| Crystal | Space group | Theory | Average volume per atom [Å³/atom] | experiment |
|---|---|---|---|---|
| double perovskite Ca2CoTeO6 | - | r2SCAN | 11.7 | - |
| La3Au3As4 | C2/m | r2SCAN | 25.9 | - |
| FeVMoO7 | P6_3 | r²SCAN+U | 17.4 | FeVMoO7 (P-1): volume = 14.30 Å³/atom (153 K, diffraction) |
| diantimony pentoxide | Cc | r2SCAN | 16.4 | Sb2O5 (C2/c): volume = 11.37 Å³/atom (diffraction) |